Simulation summary

We ran MACE-MPA-0 (machine-learned potential) on cristobalite SiO₂ (space group P4₁2₁2) and found that its volume is 15.5 Å³/atom. Experimentally, it has a volume of 14.40 Å³/atom (338 K, diffraction).
We ran PBEsol on CaSc2CO2 (space group I4/mmm) and found that its theoretical smallest direct gap is 0.584 eV.
We ran PBE on the lithium zirconium lead oxide Li₄ZrPbO₆ (space group C2) and found that its density is 5.439 g/cm³, its mean distance to the nearest neighbour is 2.088 Å, its lattice constant a is 5.500 Å, its lattice constant b is 9.211 Å, its lattice constant c is 5.489 Å and its β of the conventional cell is 112.0 °.
We ran PBE on a (001)-oriented film of Zn-Pt compound ZnPt (about 7 Å thick, with Hg for the outermost Pt) and found that its work function is 4.38 eV.
We ran WC on a (0001) slab of alpha-Ti (9.2 Å film) and found that its density of states within about 0.2 eV of the Fermi level is 1.668 states/eV per atom.
When a sheet of SnHfO3 (space group R-3) (1 layer) is calculated with HSE06@PBE, the ionization energy is 6.21 eV.
When t-ZrO₂ is calculated with LDA, the volume is 10.7 Å³/atom. As measured, ZrO2 (P42/nmc) has a volume of 11.13 Å³/atom (diffraction).
We ran PW91 on the Ru-Ir compound RuIr (space group P-6m2) and found that its theoretical band gap is 0.00 eV.
When a (110) slab of thortveitite-type Sc₂Si₂O₇ (15.4 Å film) is calculated with PBE, the surface energy is 0.81 J/m2.
We ran PBEsol+D3 on a (11-20) slab of indium gallium aluminum arsenide InGaAlAs₃ (space group P3m1) (4.2 Å film) and found that its electron affinity is 3.72 eV.
We ran PBE on the (110) surface of MnFe (space group P4/mmm) (3.4 Å film) (remark: doubtful) and found that its density of states within about 0.2 eV of the Fermi level is 2.086 states/eV per atom.
We ran PBEsol on As incorporated on the Se sublattice in ordered CdS₀.₅Se₀.₅ (space group R3m) (under +0.5% of biaxial strain in the (0001) plane ({111} on the underlying cubic axes), 14.3% As) and found that its lattice constant a is 4.233 Å, its lattice constant c is 20.65 Å, its mean distance from the doped site to its 4 nearest neighbours is 2.576 Å and its change in volume per atom is 0.343 %.
When a (110) slab of ordered GaP₀.₅As₀.₅ (space group Pmc2₁) (3.4 Å film) is calculated with PBE, the mean distance to the nearest neighbour is 2.353 Å, the distance between the film's outermost nuclei is 1.970 Å and the shortest distance between two atoms is 2.322 Å.
When a (001) slab of chromium selenide Cr₃Se₄ (space group C2/m) (16.8 Å film) is calculated with r2SCAN, the work function is 4.99 eV.
We ran HSE03 on a freestanding sheet of tetradymite-type Sb₂SeTe₂ (2 layers) and found that its theoretical band gap is 0.53 eV. As measured, bulk Sb2SeTe2 (R-3m) has a band gap of 0.34 eV (296 K, optical transmission).
When Sb incorporated on the Se sublattice in ordered MnS₀.₅Se₀.₅ (space group R-3m) (1 in 7) is calculated with optB88-vdW+U (remark: doubtful), the net spin moment of the cell is 0.179 μB and the largest spin moment on one atom is 4.463 μB.